With r²SCAN, we obtain for Ti5Al2Sn in Fmmm a formation energy of -0.37 eV atom⁻¹.
Calculations on Y2O2(CO3) in Cmcm, orthorhombic with r²SCAN yield a formation energy of -3.06 eV atom⁻¹.
Calculations on MgCo2(PO4)2 in P21/c with r²SCAN yield a formation energy of -2.23 eV atom⁻¹.
With r²SCAN, we obtain for Fe2Ga3 in I4/mmm, tetragonal a cell volume per atom of 13.5 Å³/atom.
Calculations on Gd12Ta3PO28 in C2/m, monoclinic with r²SCAN yield a formation energy of -3.53 eV atom⁻¹.
Calculations on Ruddlesden–Popper Ba3Zr2O7 with SCAN yield a formation energy of -3.51 eV atom⁻¹.
With r²SCAN, we obtain for a neutral N vacancy in GaZr3N2 in P63/mmc (N-rich) a formation energy E_f of 3.88 eV.
With r2SCAN+rVV10, we obtain for a neutral copper-site vacancy in Cu2PdTe6 in P-31m, trigonal a change in total supercell magnetisation on introducing a vacancy of 0.00 μ_B.
With r²SCAN, we obtain for the (11-1) HgZn15Si8O40 surface in P1, triclinic (remark: may be polar) a surface formation energy of 0.98 J/m².
Calculations on defect chalcopyrite HgGa2Se4 in I-4, tetragonal with DD-RSH-CAM with spin-orbit coupling yield a computed E_gap of 2.11 eV. Measurements on it find a band gap of 1.95 eV.
With HSE06 with spin-orbit coupling, we obtain for InAl3P4 in P-43m, cubic a HSE06 VBM valley splitting of 0.000 meV and a HSE06+SOC band gap indirectness (E_dir − Eg) of 0.00 eV.
Calculations on the (201) surface of HfRhGe in Pnma with r²SCAN yield a WF of 4.14 eV.
With r2SCAN+rVV10, we obtain for CuHg2InSe4 in Cm a G of 16 GPa and a Young's modulus (Y) of 44 GPa.
Calculations on Pb31VSe32 in I4/mmm, tetragonal with r2SCAN+rVV10 yield a G of 30 GPa and a Young's modulus (Y) of 76 GPa.
Calculations on the (110) Mg2ZnO3 surface in Cmc2_1, orthorhombic (atoms: as cut) with r2SCAN+rVV10 yield a depth of the valence band maximum below the vacuum level in semilocal DFT of 5.71 eV and a CBM depth below vacuum (semi-local functional) of 2.57 eV.
Calculations on Mg4Ni5Sb4 in R3m, rhombohedral with PBEsol yield a G of 49 GPa and a Young's modulus (Y) of 127 GPa.